First-principles data

* trigonal BaGaPO [P3m1]: PBEsol on HSE06 bands+SOC directionally averaged electron mobility at 300 K 104.5 cm²/(V s), 300 K electron mobility parallel to the basal plane 133.6 cm²/(V s), μn (∥ c, T = 300 K) 46.26 cm²/(V s), μp at 300 K (isotropic average) 58.93 cm²/(V s), hole mobility in the ab plane at 300 K 81.07 cm²/(V s), hole mobility μh along [001] at 300 K 14.64 cm²/(V s)
* LiScPtSn [F-43m], +2% biaxial strain in the (001) plane: PBEsol on HSE06 bands+SOC directionally averaged electron mobility at 300 K 26.15 cm²/(V s), average electron mobility in the strained plane at 300 K 33.30 cm²/(V s), cross-plane electron mobility (normal to the strained plane, 300 K) 11.85 cm²/(V s), μp at 300 K (isotropic average) 159.8 cm²/(V s), hole mobility at 300 K averaged over directions in the strained plane 158.6 cm²/(V s), hole mobility μ⊥ at 300 K (perpendicular to the strain plane) 162.3 cm²/(V s)
* 2H-molybdenum ditelluride [P63/mmc], +1% strain applied along the [11-20] axis: PBEsol on HSE06 bands+SOC directionally averaged electron mobility at 300 K 133.4 cm²/(V s), electron mobility parallel to the applied stress at 300 K 120.5 cm²/(V s), μn (⊥ stress, avg., 300 K) 139.8 cm²/(V s), μp at 300 K (isotropic average) 81.22 cm²/(V s), hole mobility parallel to the applied stress at 300 K 101.7 cm²/(V s), mean transverse hole mobility μh (⊥ loading axis, T = 300 K) 70.97 cm²/(V s)
* tetragonal In2GaP3 [I-4m2]: PBEsol on HSE06 bands+SOC directionally averaged electron mobility at 300 K 3159 cm²/(V s), 300 K electron mobility parallel to the basal plane 3256 cm²/(V s), μn (∥ c, T = 300 K) 2964 cm²/(V s), μp at 300 K (isotropic average) 243.6 cm²/(V s), hole mobility in the ab plane at 300 K 260.8 cm²/(V s), hole mobility μh along [001] at 300 K 209.4 cm²/(V s)
* 2H-WSe2 [P63/mmc], +5.4% shear strain between [11-20] and [0001]: PBEsol on HSE06 bands+SOC directionally averaged electron mobility at 300 K 204.0 cm²/(V s), μp at 300 K (isotropic average) 433.9 cm²/(V s); vs lab value: WSe2 (P63/mmc): hole mobility = 80 cm²/(V s) (1e+16 carriers per cm³, 295 K, Hall mobility, Hall coefficient and conductivity); unstrained WSe2 (P63/mmc): electron mobility = 100 cm²/(V s)
* trigonal Se [P3121], -0.8% biaxial strain in the (11-20) plane: PBEsol on HSE06 bands+SOC directionally averaged electron mobility at 300 K 271.9 cm²/(V s), average electron mobility in the strained plane at 300 K 317.6 cm²/(V s), cross-plane electron mobility (normal to the strained plane, 300 K) 180.4 cm²/(V s), μp at 300 K (isotropic average) 54.73 cm²/(V s), hole mobility at 300 K averaged over directions in the strained plane 70.24 cm²/(V s), hole mobility μ⊥ at 300 K (perpendicular to the strain plane) 23.72 cm²/(V s); vs lab value: Se (trigonal, P3121): hole mobility = 0.15 cm²/(V s) (single crystal, 1e+14 carriers per cm³, 298 K, Hall mobility, approximate, thermally activated mobility, not lattice-limited, Hall effect and conductivity); unstrained Se (P3121): electron mobility = 2 cm²/(V s) (293 K)
* trigonal ordered Ge0.25Si0.75 [P3m1], -2.4% equibiaxial strain in (0001): PBEsol on HSE06 bands+SOC (remark: doubtful) directionally averaged electron mobility at 300 K 873.1 cm²/(V s), average electron mobility in the strained plane at 300 K 767.4 cm²/(V s), cross-plane electron mobility (normal to the strained plane, 300 K) 1084 cm²/(V s), μp at 300 K (isotropic average) 4683 cm²/(V s), hole mobility at 300 K averaged over directions in the strained plane 5933 cm²/(V s), hole mobility μ⊥ at 300 K (perpendicular to the strain plane) 2182 cm²/(V s)
* monoclinic ordered In0.25Al0.75N [Pm], -2% equibiaxial strain in (010): PBEsol on HSE06 bands+SOC directionally averaged electron mobility at 300 K 571.8 cm²/(V s), average electron mobility in the strained plane at 300 K 527.1 cm²/(V s), cross-plane electron mobility (normal to the strained plane, 300 K) 661.2 cm²/(V s), μp at 300 K (isotropic average) 34.67 cm²/(V s), hole mobility at 300 K averaged over directions in the strained plane 16.29 cm²/(V s), hole mobility μ⊥ at 300 K (perpendicular to the strain plane) 71.45 cm²/(V s)
* monoclinic Mg2HfZrN4 [P2/m], +1.2% equibiaxial strain in (010): PBEsol on HSE06 bands+SOC directionally averaged electron mobility at 300 K 230.9 cm²/(V s), average electron mobility in the strained plane at 300 K 225.1 cm²/(V s), cross-plane electron mobility (normal to the strained plane, 300 K) 242.6 cm²/(V s), μp at 300 K (isotropic average) 100.9 cm²/(V s), hole mobility at 300 K averaged over directions in the strained plane 65.18 cm²/(V s), hole mobility μ⊥ at 300 K (perpendicular to the strain plane) 172.3 cm²/(V s)
* cubic NbRhSn [F-43m], +1.5% strain applied along the [111] axis: PBEsol on HSE06 bands+SOC directionally averaged electron mobility at 300 K 687.7 cm²/(V s), electron mobility parallel to the applied stress at 300 K 717.7 cm²/(V s), μn (⊥ stress, avg., 300 K) 672.8 cm²/(V s)
* tetragonal BaCa2PSb [P4mm]: PBEsol on HSE06 bands+SOC directionally averaged electron mobility at 300 K 40.40 cm²/(V s), 300 K electron mobility parallel to the basal plane 49.04 cm²/(V s), μn (∥ c, T = 300 K) 23.13 cm²/(V s)
* tetragonal SiS2 [I-42d]: PBEsol on HSE06 bands+SOC directionally averaged electron mobility at 300 K 130.9 cm²/(V s), 300 K electron mobility parallel to the basal plane 119.1 cm²/(V s), μn (∥ c, T = 300 K) 154.6 cm²/(V s), μp at 300 K (isotropic average) 23.54 cm²/(V s), hole mobility in the ab plane at 300 K 23.69 cm²/(V s), hole mobility μh along [001] at 300 K 23.25 cm²/(V s)
* rhombohedral ZnAlPSe [R3m]: PBEsol on HSE06 bands+SOC directionally averaged electron mobility at 300 K 199.1 cm²/(V s), 300 K electron mobility parallel to the basal plane 197.1 cm²/(V s), μn (∥ c, T = 300 K) 202.9 cm²/(V s), average electron mobility in the strained plane at 300 K 197.1 cm²/(V s), cross-plane electron mobility (normal to the strained plane, 300 K) 202.9 cm²/(V s), μp at 300 K (isotropic average) 91.71 cm²/(V s)
* wurtzite zinc telluride: PBEsol on HSE06 bands+SOC directionally averaged electron mobility at 300 K 1190 cm²/(V s), 300 K electron mobility parallel to the basal plane 1114 cm²/(V s), μn (∥ c, T = 300 K) 1341 cm²/(V s), μp at 300 K (isotropic average) 150.7 cm²/(V s), hole mobility in the ab plane at 300 K 180.2 cm²/(V s), hole mobility μh along [001] at 300 K 91.80 cm²/(V s); vs lab value: ZnTe (F-43m): electron mobility = 340 cm²/(V s) (298 K), hole mobility = 0.01 m²/(V s), or 100 cm²/(V s) (300 K, p-type), hole mobility = 100 cm²/(V s) (298 K); ZnTe (phase not stated): electron mobility = 340 cm²/(V s) (single crystal, n-type, strongly illuminated); ZnTe (zinc blende, F-43m): hole mobility = 100 cm²/(V s) (approximate)
* tetragonal B2NP [P-4m2]: PBEsol on HSE06 bands+SOC (remark: doubtful: the k-mesh, or the interpolation on it, may be too coarse) directionally averaged electron mobility at 300 K 378.3 cm²/(V s), 300 K electron mobility parallel to the basal plane 528.1 cm²/(V s), μn (∥ c, T = 300 K) 78.77 cm²/(V s), average electron mobility in the strained plane at 300 K 303.4 cm²/(V s), cross-plane electron mobility (normal to the strained plane, 300 K) 528.1 cm²/(V s), μp at 300 K (isotropic average) 248.3 cm²/(V s)
* rhombohedral SrMgSe2 [R3m]: PBEsol on HSE06 bands+SOC directionally averaged electron mobility at 300 K 37.68 cm²/(V s), 300 K electron mobility parallel to the basal plane 38.59 cm²/(V s), μn (∥ c, T = 300 K) 35.85 cm²/(V s), μp at 300 K (isotropic average) 32.60 cm²/(V s), hole mobility in the ab plane at 300 K 13.34 cm²/(V s), hole mobility μh along [001] at 300 K 71.12 cm²/(V s)
* rhombohedral ordered MgS0.5Se0.5 [R-3m], -3% equibiaxial strain in (0001): PBEsol on HSE06 bands+SOC directionally averaged electron mobility at 300 K 157.8 cm²/(V s), average electron mobility in the strained plane at 300 K 149.3 cm²/(V s), cross-plane electron mobility (normal to the strained plane, 300 K) 174.7 cm²/(V s), μp at 300 K (isotropic average) 46.80 cm²/(V s), hole mobility at 300 K averaged over directions in the strained plane 66.91 cm²/(V s), hole mobility μ⊥ at 300 K (perpendicular to the strain plane) 6.585 cm²/(V s)
* orthorhombic Rb2PtSe2 [Immm]: PBEsol on HSE06 bands+SOC directionally averaged electron mobility at 300 K 15.54 cm²/(V s)
* trigonal LiInP [P-3m1]: PBEsol on HSE06 bands+SOC directionally averaged electron mobility at 300 K 163.6 cm²/(V s), 300 K electron mobility parallel to the basal plane 142.2 cm²/(V s), μn (∥ c, T = 300 K) 206.2 cm²/(V s), μp at 300 K (isotropic average) 236.5 cm²/(V s), hole mobility in the ab plane at 300 K 76.88 cm²/(V s), hole mobility μh along [001] at 300 K 555.6 cm²/(V s)
* tetragonal aluminum thiophosphate [I-4], -2% equibiaxial strain in (001): PBEsol on HSE06 bands+SOC directionally averaged electron mobility at 300 K 36.25 cm²/(V s), average electron mobility in the strained plane at 300 K 28.09 cm²/(V s), cross-plane electron mobility (normal to the strained plane, 300 K) 52.56 cm²/(V s), μp at 300 K (isotropic average) 18.97 cm²/(V s), hole mobility at 300 K averaged over directions in the strained plane 17.54 cm²/(V s), hole mobility μ⊥ at 300 K (perpendicular to the strain plane) 21.83 cm²/(V s)
* hexagonal KBC [P63/mmc]: PBEsol on HSE06 bands+SOC directionally averaged electron mobility at 300 K 253.6 cm²/(V s), 300 K electron mobility parallel to the basal plane 303.1 cm²/(V s), μn (∥ c, T = 300 K) 154.7 cm²/(V s), μp at 300 K (isotropic average) 76.89 cm²/(V s), hole mobility in the ab plane at 300 K 95.44 cm²/(V s), hole mobility μh along [001] at 300 K 39.78 cm²/(V s)
* rhombohedral Ca2AuP [R3m]: PBEsol on HSE06 bands+SOC directionally averaged electron mobility at 300 K 148.6 cm²/(V s), 300 K electron mobility parallel to the basal plane 152.1 cm²/(V s), μn (∥ c, T = 300 K) 141.5 cm²/(V s), μp at 300 K (isotropic average) 17.18 cm²/(V s), hole mobility in the ab plane at 300 K 3.493 cm²/(V s), hole mobility μh along [001] at 300 K 44.54 cm²/(V s)
* trigonal Be2SrAs2 [P-3m1]: PBEsol on HSE06 bands+SOC directionally averaged electron mobility at 300 K 62.65 cm²/(V s), 300 K electron mobility parallel to the basal plane 90.20 cm²/(V s), μn (∥ c, T = 300 K) 7.555 cm²/(V s), μp at 300 K (isotropic average) 289.7 cm²/(V s), hole mobility in the ab plane at 300 K 352.6 cm²/(V s), hole mobility μh along [001] at 300 K 163.8 cm²/(V s)
* wurtzite magnesium selenide [P63mc], +0.75% strain applied along the [1-100] axis: PBEsol on HSE06 bands+SOC directionally averaged electron mobility at 300 K 290.7 cm²/(V s), electron mobility parallel to the applied stress at 300 K 302.7 cm²/(V s), μn (⊥ stress, avg., 300 K) 284.7 cm²/(V s), μp at 300 K (isotropic average) 20.10 cm²/(V s), hole mobility parallel to the applied stress at 300 K 11.38 cm²/(V s), mean transverse hole mobility μh (⊥ loading axis, T = 300 K) 24.45 cm²/(V s)